First-principles data

PW91 predicts that PbSrRu2O6 (Imm2) (on the lattice of BaSrRu2O6) has a mean density of states in a window of roughly ±0.2 eV centred on E_F of 0.470 states/eV per atom, a spin polarization around the Fermi energy of -33.32 % and a max. atomic spin moment m_s of 1.226 Bohr magnetons.
LDA gives hexagonal TiTaSi2 (P-6m2, no. 187) (ε_biax = -1.2% in the (010) plane) a mean density of states in a window of roughly ±0.2 eV centred on E_F of 0.478 states/eV per atom and a mean Fermi speed of 5.794 10⁵ m/s.
PBE predicts that tetragonal PbSiGe2 (P-4m2, no. 115) has a mean density of states in a window of roughly ±0.2 eV centred on E_F of 0.111 states/eV per atom.
PW91 predicts that tetrataenite (FeNi) (ε_biax = +1% in the (001) plane) has a mean density of states in a window of roughly ±0.2 eV centred on E_F of 0.624 states/eV per atom, a mean Fermi speed of 4.660 10⁵ m/s, a spin polarization around the Fermi energy of -38.43 % and a max. atomic spin moment m_s of 2.620 Bohr magnetons. Experimentally, unstrained FeNi (alloy, Fm-3m) has an ordered moment of 2.6 μB (for Fe, neutron diffuse scattering).